DFT results

ZrNbN₂ in #51 by PET-OMat-S (machine-learned potential) => bulk modulus 265 GPa
TaNb2N in C2/m by RPA@r2SCAN => formation energy -0.65 eV/atom
HfO2 in P42/nmc, -2.4% biaxial strain in the (001) plane by SCAN => calculated smallest direct gap 5.291 eV; vs measured: unstrained HfO2 (monoclinic, P21/c): smallest direct gap = 5.61 eV (powder, 300 K, diffuse reflectance)
ordered Zn₀.₅Hg₀.₅Se₀.₅Te₀.₅ in #8 by HISS => hole mass (harmonic mean over directions) 0.215 m_e
ordered Cd₀.₇₅Hg₀.₂₅S₀.₇₅Te₀.₂₅ in #25 by GW (G0W0 from HSE06) => calculated band gap 1.13 eV
ordered Mg₀.₇₅Zn₀.₂₅O in #12 by PBEsol+D3(BJ) => calculated band gap 3.23 eV
KSc₂NbO₆ in #12, cell parameters taken from KY₂NbO₆ by r2SCAN+D3(BJ) => calculated smallest direct gap 3.562 eV
ScAgHfS₄ in #74, cell parameters taken from ScAgTiS₄ by r2SCAN => mean distance to the nearest neighbour 2.461 Å, mean distance from the Hf site to its 6 nearest neighbours 2.518 Å